Compound & Symmetry & Case & experimental value & Functional & Remark & Result \\
\hline
InTe (101) surface & I4/mcm & film thickness 10.8 Å & bulk InTe (tetragonal TlSe-type, I4/mcm): band gap 0.4 eV (77 K, scanning tunnelling spectroscopy) & DFT (PBE) & - & calculated electronic band gap 0.00 eV \\
rock-salt CaSe & Fm-3m & (110) surface, 6.3 Å film & CaSe (Fm-3m): electron affinity 2.32 eV (temperature dependence of conductivity and thermionic emission) & DFT (PBE) & - & conduction band minimum below the vacuum level 2.83 eV \\
TaNb3O8 & Cmmm & (100) surface, 6.9 Å film & - & MACE-MPA-0 (machine-learned potential) & - & specific surface energy 0.86 J m-2 \\
NiAl$_3$ & R$\bar{3}$m & - & NiAl3 (orthorhombic, Pnma): formation enthalpy -150.6 kJ/mol (298 K) & DFT (PBEsol) & - & E$_f$ -0.23 eV/atom \\
Hf3ZrO8 & P2/m & neutral Hf vacancy (site 2 of 2), 24-atom cell & - & r2SCAN meta-GGA & - & net magnetic moment of the simulation cell (spin only) 4 Bohr magnetons; largest local magnetic moment (spin contribution) 0.648 Bohr magnetons \\
eta-AuSn4 & Ccce & - & - & DFT (PBE) & - & calculated electronic band gap 0.00 eV \\
Pb$_2$SSe & R$\bar{3}$m & antimony on the selenium site, 1/7 substitution & - & optB88-vdW & doubtful & ΔE$_{sub}$ 1.85 eV \\
Laves phase CsBi$_2$ & - & cadmium on the bismuth site, 1/16 substitution & - & DFT (PBE) & - & unit-cell parameter a 9.812 Å; mean dopant-site bond length (CN = 6) 3.472 Å; ΔV$_{atom}$/V$_{atom}$ -0.292 % \\
VPtSi & F$\bar{4}$3m & - & - & DFT (PBEsol) & - & unit-cell parameter a 5.759 Å; theoretical density 9.532 g/cc; mean distance to the closest neighbouring atom 2.494 Å; minimum nearest-neighbour distance 2.494 Å \\
Co$_2$FeAl (110) surface & Fm$\bar{3}$m & film thickness 4.0 Å & - & DFT (PBEsol) & - & specific surface energy 2.55 J m-2 \\
Hf$_2$CH & R$\bar{3}$m & phosphorus on the carbon site, 1/7 substitution & - & DFT (PBEsol) & - & ΔE$_{sub}$ 0.46 eV \\
ZrTiO$_4$ (010) surface & P2$_1$/m & film thickness 7.7 Å & - & AM05 & doubtful: it includes the strain energy of another functional's geometry & specific surface energy 0.47 J m-2 \\
zinc-blende SiGe & F-43m & (110) surface, 3.9 Å film, hydrogen-capped & - & DFT (PBEsol) & - & conduction band minimum below the vacuum level 2.89 eV \\
GaAl$_2$N$_3$ & P3m1 & scandium on the aluminum site (site 3 of 4), 1/16 substitution & - & MACE-MPA-0 (machine-learned potential) & - & ΔE$_{sub}$ 0.09 eV \\
Mg$_2$ZnO$_3$ & P2/m & neutral zinc-on-magnesium antisite (site 3 of 3), relative to the pure elements, supercell of 48 atoms & - & r2SCAN+rVV10 & doubtful: it includes the strain energy of another functional's geometry & formation enthalpy 2.94 eV \\
Ga$_2$PAs (110) surface & Pmc2$_1$ & film thickness 10.3 Å & - & RPBE & - & conduction band minimum below the vacuum level 3.58 eV \\
MgZn$_4$O$_5$ & Cm & neutral missing zinc atom (site 3 of 4), 30 atoms per supercell & - & r2SCAN meta-GGA & - & average outward displacement of the defect's nearest neighbors 0.209 Å; maximum host-atom displacement Δr$_{max}$ 0.225 Å \\
Hf$_2$SnS$_6$ & - & ultrathin sheet & - & r2SCAN meta-GGA & - & unit-cell parameter a 3.642 Å; length of lattice vector b 19.07 Å; thickness t measured between outermost atomic centres 3.028 Å \\
D022 Mn3Ga & I4/mmm & neutral Ga vacancy, 32-atom cell & - & DFT (PBEsol) & - & D(E) averaged from about 0.4 eV below to about 0.4 eV above E$_F$ 0.918 states/eV per atom; spin polarization near the Fermi level -41.80 %; net magnetic moment of the simulation cell (spin only) 14.79 Bohr magnetons; largest local magnetic moment (spin contribution) 2.672 Bohr magnetons \\
ZnWO$_4$ & C2/c & ultrathin sheet, number of layers: 2 & - & DFT (PBE) & - & ionisation energy 7.59 eV \\
LaScAs2O8 & I-4m2 & - & - & MACE-MPA-0 (machine-learned potential) & - & E$_f$ -2.42 eV/atom \\
CoFe & - & (001) slab, around 8 Å thick, {110} surface in the parent cubic setting, substitutional Ru on the outermost Fe sites & - & AM05 & - & D(E) averaged from about 0.2 eV below to about 0.2 eV above E$_F$ 1.729 states/eV per atom; spin polarization near the Fermi level -33.60 %; largest local magnetic moment (spin contribution) 1.645 Bohr magnetons \\
α-GeSe & Pnma & sheet, 1 layer & GeSe (Pnma): band gap 1.26 eV (nanostructure, 4 layers, diffuse reflectance) & DFT-LDA & - & calculated electronic band gap 1.05 eV \\
Ti$_2$VCN$_2$ (11$\bar{2}$0) surface & P3m1 & film thickness 7.4 Å & - & DFT (PBEsol) & - & calculated electronic band gap 0.00 eV \\
Y3Sc2AlN6 & P3m1 & - & - & MACE-MPA-0 (machine-learned potential) & - & compression modulus 187 GPa \\
rhombohedral Bi (11$\bar{2}$0) surface & - & film thickness 11.3 Å & Bi (phase not stated): mean surface energy 0.55 J/m² (523 K) & PET-OMat-S (machine-learned potential) & - & specific surface energy 0.54 J m-2 \\
HfTiMo$_2$Si$_4$ & Pmm2 & - & - & TPSS & - & D(E) averaged from about 0.4 eV below to about 0.4 eV above E$_F$ 0.525 states/eV per atom \\
Bi$_2$IBr & C2/m & - & - & MACE-MPA-0+D3(BJ) (machine-learned potential) & - & E$_f$ -0.61 eV/atom \\
CuSe & P4/nmm & ultrathin sheet, number of layers: 3 & - & rev-vdW-DF2 & - & calculated electronic band gap 0.00 eV \\
Pt$_{10}$PbSnSi$_2$ & Pmmm & neutral tin-on-silicon antisite, relative to the pure elements, supercell of 28 atoms & - & DFT (PBEsol) & - & formation enthalpy 2.16 eV \\
S$_{4}$VW & P$\bar{6}$m2 & Bi$_{\mathrm{V}}$ defect, site fraction 1/4 & - & PBE+D3(BJ) & - & ΔE$_{sub}$ 5.04 eV \\
GaAl & Aem2 & (100) surface, 4.6 Å film & - & DFT (PBE) & - & vacuum work function 4.36 eV \\